Calculated properties

At the HISS level, tetragonal AuCsCl3 perovskite shows a calculated bandgap energy Eg from HISS of 1.25 eV and an offset of the lowest direct gap above the band gap calculated with HISS of 0.04 eV.
As measured, Ti2Ca3O7 (Cmc21) has a band gap of 3.94 eV (single crystal, 300 K, optical absorption) and a density of 3.75 g/cm³ (annealed at 1200 C). According to HSE06, tetragonal Ti2Ca3O7 (space group I4/mmm) has a calculated minimum direct band gap of 3.89 eV, a mass density of 3.81 g/cm3 and an energy relative to the most stable decomposition products of 58 meV per atom.
At the r²SCAN+rVV10 level, Ta2BAs2 (space group P-3m1) shows a volume per atom of 17.2 Å^3/atom.
At the HSE06 level, MgBeSe2 (space group Cmmm) shows a formation energy of -1.08 eV/atom.
At the r²SCAN+rVV10 level, Ti2Te3 (space group P-3m1) shows a formation energy of -0.73 eV/atom.
According to r2SCAN, orthorhombic Hf2CN4 (space group Immm) has a formation energy of -1.30 eV/atom.
According to r²SCAN+U, monoclinic CrCo2LiO4 (space group P2/m) has a formation energy of -1.77 eV/atom.
At the r²SCAN+rVV10 level, TlAgCdSe2 (space group P3m1) shows a shear modulus μ of 9.9 GPa and an E-modulus of 27.3 GPa.
According to r2SCAN, tetragonal SnGaCo4Mn2 (space group P4/mmm) has a volume per atom of 12.3 Å^3/atom.
According to r2SCAN, monoclinic CrSiP2N6 (space group C2/c) has a largest local moment of 1.87 μ_B, a Js of 0.00 T and an energy of the lowest non-ferromagnetic order relative to the ferromagnetic state of -2 meV per magnetic atom.
At the HSEsol level, monoclinic Al2AgNaS4 (space group Pc) shows a volume per atom of 21.7 Å^3/atom.
According to r2SCAN, orthorhombic AlRuMn (space group Cmmm) has a volume per atom of 13.5 Å^3/atom.
According to r2SCAN, cubic Pt6WMg (space group Fm-3m) has a K0 of 261 GPa.
At the PBE level, orthorhombic Ni5Si3 (space group Pbam) shows a volume per atom of 11.1 Å^3/atom.
At the r²SCAN+rVV10 level, cubic lithium bismuthide shows a volume per atom of 18.6 Å^3/atom.
At the rev-vdW-DF2 level, rhombohedral TaHfC (space group R-3m) shows a formation energy of -0.64 eV/atom.
According to PBE, monoclinic FeCaF5 (space group C2/c) has a magnetic moment of 0.00 μ_B/atom.
According to r²SCAN+rVV10, trigonal Zr2PTe2 (space group P-3m1) has a mass density of 6.09 g/cm3, an energy relative to the most stable decomposition products of 5 meV per atom, a crystal binding energy relative to isolated atoms of 5.39 eV/atom and a DOS(EF) of 0.33 per eV per atom.
At the r2SCAN level, orthorhombic IrVSi (space group Pnma) shows a magnetic moment of 0.00 μ_B/atom.
At the PBE0 level, tetragonal potassium tetrafluorobromate(III) (space group I4/mcm) shows a calculated E_gap of 6.07 eV.
At the r2SCAN level, La2Ni5H8 (space group P31m) shows a volume per atom of 10.2 Å^3/atom.
At the r2SCAN level, orthorhombic HgTl2F6 (space group Cmmm) shows a magnetic moment of 0.00 μ_B/atom.
According to r2SCAN, monoclinic yttrium hafnate (space group P21) has a magnetic moment of 0.00 μ_B/atom.
At the r²SCAN+U+rVV10 level, Rb2CuMnCl6 (space group C2/m) shows a calculated minimum direct band gap of 0.59 eV.